Task: estimate the PBE result for Na₃MnAsCl₂ (P4/nmm).
Answer: highest magnetic moment on any atom 3.41 μB, μ_0M_s 0.00 T and ferromagnetic stabilization energy relative to the lowest competing magnetic order -424 meV per magnetic atom

Task: estimate the PBE result for double perovskite Ca₂FeMoO₆.
Answer: highest magnetic moment on any atom 3.49 μB, μ_0M_s 0.40 T, absolute spin polarisation at the Fermi level 100 % and ferromagnetic stabilization energy relative to the lowest competing magnetic order 54 meV per magnetic atom
When it is measured, the ordered moment is 4 μB (for Fe, neutron diffraction) and the saturation moment per atom is 0.36 μB (B-site ordered monoclinic double perovskite, ceramic, 5 K, SQUID magnetometry).

Q: What does r2SCAN give for ThCo₂Sn₂ (I4/mmm)?
A: The highest magnetic moment on any atom is 1.19 μB, the μ_0M_s is 0.24 T, the absolute spin polarisation at the Fermi level is 20 % and the ferromagnetic stabilization energy relative to the lowest competing magnetic order is 5 meV per magnetic atom.

Q: What does r2SCAN+rVV10 give for Li₈Mn₂ON₄ (I4/m)?
A: The highest magnetic moment on any atom is 1.83 μB, the μ_0M_s is 0.00 T and the ferromagnetic stabilization energy relative to the lowest competing magnetic order is -58 meV per magnetic atom.

Task: estimate the r2SCAN result for RbCoH₃ (Pm3̄m).
Answer: highest magnetic moment on any atom 1.07 μB, μ_0M_s 0.22 T, absolute spin polarisation at the Fermi level 100 % and ferromagnetic stabilization energy relative to the lowest competing magnetic order 146 meV per magnetic atom

Task: estimate the r2SCAN result for TiMn₂Si₆ (C222).
Answer: highest magnetic moment on any atom 1.46 μB, μ_0M_s 0.00 T and ferromagnetic stabilization energy relative to the lowest competing magnetic order -90 meV per magnetic atom

Task: estimate the r2SCAN result for NaCr₅Se₈ (C2/m).
Answer: highest magnetic moment on any atom 3.42 μB, μ_0M_s 0.60 T, absolute spin polarisation at the Fermi level 92 % and ferromagnetic stabilization energy relative to the lowest competing magnetic order 32 meV per magnetic atom

Task: estimate the r2SCAN result for RaBa₂FeO₅ (I4/mcm).
Answer: highest magnetic moment on any atom 2.82 μB, μ_0M_s 0.00 T and ferromagnetic stabilization energy relative to the lowest competing magnetic order -4 meV per magnetic atom